Simulation summary

Within revTPSS, Au2In2Sb [P-3m1] is found to have a calculated band gap of 0.00 eV.
Within GGA-PBEsol, Ir2TaV [P4/mmm] (superlattice period 3 + 3) is found to have a calculated band gap of 0.00 eV.
Within r²SCAN, Ge4La2PdPt [C2/m] (superlattice period 2 + 2) is found to have a mean distance from Pt to its 5 nearest neighbours of 2.523 Å and a mean distance from Pd to its 5 nearest neighbours of 2.519 Å.
MnPtSe4 [C2/m] was studied in HSE03, where its calculated band gap equals 0.00 eV.
Co4Rh [I4/m] was studied in PBEsol+DMFT, where its calculated band gap equals 0.00 eV.
ZrSnS2TeSe [Pc] (2 + 2 superlattice) was studied in rSCAN (remark: doubtful: it includes the strain energy of another functional's geometry), where its energy of formation equals -0.90 eV per atom.
Within HSE06@PBE, bromargyrite (silver(I) bromide) is found to have a calculated band gap of 1.94 eV. As measured, it has a band gap of 2.5 eV (powder, UV-vis diffuse reflectance).
Cu2Zn2Ge [P-3m1] was studied in GGA-PBEsol, where its calculated band gap equals 0.00 eV.